First-principles data

We ran PET-MAD-S 1.6 (machine-learned potential) on orthorhombic NbZrTi<sub>2</sub>Si<sub>8</sub> in Amm2 and found that its volume is 14.9 Å³ per atom.

When In3Al2N2Sb3 in Imm2 is calculated with PET-OMAD-S (machine-learned potential), the volume is 22.7 Å³ per atom.

We ran DFT (LDA) on tetragonal YScInN<sub>3</sub> in I4mm and found that its volume is 12.5 Å³ per atom.

We ran DFT-PBE on monoclinic magnesium titanate in C2/m and found that its volume is 11.8 Å³ per atom. Measurements on MgTiO3 (R-3) find a volume of 10.25 Å³/atom (diffraction).

When rhombohedral ordered AlP<sub>0.5</sub>As<sub>0.5</sub> in R3m (under 3 GPa pressure) is calculated with revPBE+D3(BJ), the volume is 20.2 Å³ per atom.

We ran DFT-PBEsol on cubic Rb<sub>2</sub>KAsF<sub>6</sub> in Fm-3m and found that its volume is 18.7 Å³ per atom.

We ran DFT-PBE on trigonal GeSi<sub>2</sub> in P3m1 and found that its volume is 21.5 Å³ per atom.

We ran PBE+D3(BJ) on trigonal ordered Ta<sub>0.75</sub>Nb<sub>0.25</sub>SSe in P3m1 and found that its volume is 20.1 Å³ per atom.

When tetragonal ordered GeS<sub>0.5</sub>Se<sub>0.25</sub>Te<sub>0.25</sub> in I-4m2 is calculated with DFT (LDA), the volume is 21.0 Å³ per atom.

When trigonal Co<sub>2</sub>Pd in P-3m1 is calculated with MEAM (force field), the volume is 12.5 Å³ per atom.

When tetragonal Cs<sub>2</sub>Mn<sub>4</sub>O<sub>9</sub> in I-42d is calculated with PBE+U, the volume is 17.4 Å³ per atom.

We ran PBE+D3(BJ) on Cs2Zn3N2O in P6/mmm and found that its volume is 29.2 Å³ per atom.

We ran PET-OMat-S (machine-learned potential) on rhombohedral Hf<sub>3</sub>W<sub>3</sub>Ga<sub>2</sub> in R32 (under biaxial strain of +1.5% in the (0001) plane) and found that its volume is 17.9 Å³ per atom.

We ran SevenNet-0 (machine-learned potential) on rhombohedral SrSc<sub>2</sub>HfO<sub>6</sub> in R32 and found that its volume is 12.9 Å³ per atom.

When Mg2NiH4 in Cmmm is calculated with PET-OMat-S (machine-learned potential), the volume is 9.3 Å³ per atom. As measured, Mg2NiH4 (C2/m) has a volume of 9.81 Å³/atom (diffraction).

When hexagonal InAl<sub>3</sub>C<sub>3</sub> in P-6m2 is calculated with MACE-MPA-0 (machine-learned potential), the volume is 13.7 Å³ per atom.

When SnRuBa<sub>2</sub>O<sub>6</sub> in No. 123 is calculated with MACE-MPA-0 (machine-learned potential), the volume is 14.2 Å³ per atom.

We ran DFT-PBE on tetragonal MoNi<sub>4</sub> in I4/m (under biaxial strain of +0.5% in the (001) plane) and found that its volume is 11.7 Å³ per atom. In the lab, unstrained MoNi4 (I4/m) shows a volume of 11.66 Å³/atom (diffraction).

When WO3 in Pm-3m (-1.5% uniaxial strain along [111]) is calculated with PET-MAD-S 1.6 (machine-learned potential), the volume is 13.6 Å³ per atom. Experimentally, unstrained WO3 (P21/c) has a volume of 13.22 Å³/atom (diffraction).

We ran PBE+D3(BJ) on hexagonal tungsten disulfide in P6<sub>3</sub>/mmc (under biaxial strain of +2.4% in the (0001) plane) and found that its volume is 18.1 Å³ per atom. Experimentally, unstrained WS2 (P63/mmc) has a volume of 17.68 Å³/atom (diffraction).

We ran DFT-PBEsol on InGaAlP3 in P3m1 and found that its volume is 21.9 Å³ per atom.

When trigonal ReMo<sub>3</sub>S<sub>4</sub>Te<sub>4</sub> in P3m1 is calculated with rVV10, the volume is 22.0 Å³ per atom.

We ran PET-OMAD-S (machine-learned potential) on orthorhombic Ru<sub>5</sub>NiGe<sub>3</sub>Si<sub>3</sub> in Imm2 (+0.8% [010] uniaxial strain) and found that its volume is 12.8 Å³ per atom.

When Sc2InGaO6 in R3 (+2% biaxial strain in the (11-20) plane) is calculated with DFT-PBEsol, the volume is 11.6 Å³ per atom.